At the r2SCAN level, cubic Ho4 Sb3 Te1 [Pm-3m] shows a resistivity ρ at 300 K of 21.7 μΩ cm.
At the r2SCAN level, Sr2ZnSbP [Cmc21] shows a clamped-ion permittivity ε∞ computed with the r2SCAN functional of 8.62.
According to r2SCAN, a (001)-oriented surface of tetragonal Hf1 W7 [P4/mmm] has a surface energy σ of 3.72 J/m^2.
At the r2SCAN level, cubic N1 Ti3 Zn1 [Pm-3m] shows a heat of formation of -0.98 eV atom⁻¹.
At the r2SCAN level, Y2ZrO5 [P21/c] shows a total magnetic moment per atom of 0.00 μB/atom.
At the r2SCAN+U with the gap of HSE06, with independent particles level, karrooite (MgTi2O5) [Cmcm] shows a 365 nm k value of the film of 0.00 and a n_film(365 nm) of 2.28.
At the r2SCAN+U level, rhombohedral Mg1 O12 P3 Ti1 V1 [R3c] shows an average volume per atom of 12.0 Å3/atom.
According to r2SCAN, tetragonal C1 N1 Th2 [P4/mmm] has a total magnetic moment per atom of 0.00 μB/atom.
According to phonons alone in r2SCAN, at 300 K, monoclinic Ca2 Cu1 Pd1 [P2_1/m] has an electron λ_mfp (300 K, r2SCAN) of 21.7 nm.
According to r2SCAN+U, rhombohedral Al3 B4 La1 O12 [R32] has a mass density of 4.06 g cm⁻³ and a formation energy with respect to competing phases of -2 meV/atom.
At the HSE06 level, double perovskite Ba2NiWO6 shows a theoretical minimum vertical gap between the valence and conduction bands of 4.72 eV, a mass density of 7.76 g cm⁻³ and a formation energy with respect to competing phases of -23 meV/atom. When it is measured, the band gap is 3.2 eV (powder, UV-visible diffuse reflectance).
According to HSE06, with r2SCAN's spin-orbit correction, KSbP2Se6 [P21] has a theoretical photodiode band gap of 2.47 eV.
According to time-dependent r2SCAN, orthorhombic Cu2 Fe1 Ge1 S4 [Pmn2_1] has a position of the main maximum of −Im(1/ε) in TD-DFT of 19.8 eV.
At the r2SCAN+rVV10 level, tetragonal Ga2 Se1 Si1 [I-42d] shows a heat of formation of -0.30 eV atom⁻¹.
At the HSE06 level, orthorhombic In2 O5 Ti1 [Pnma] shows a HSE06 lattice thermal conductivity in the a direction at room temperature from the phonon BTE of 5.04 W/(m·K), a lattice thermal conductivity along the b axis at room temperature from the Boltzmann transport equation with HSE06 of 5.70 W/(m·K), a κL along c at room temperature (HSE06, phonon BTE) of 4.12 W/(m·K), a Λ50 at room temperature (phonon BTE, HSE06) of 46.1 nm, an orientation-averaged phonon thermal conductivity at room temperature excluding phonon-isotope scattering (BTE with the HSE06 hybrid functional) of 4.97 W/(m·K) and a four-phonon scattering fraction for heat-carrying phonons at room temperature (BTE, HSE06) of 6.0 %.
At the r2SCAN level, C15 TaV2 shows a total magnetic moment per atom of 0.00 μB/atom.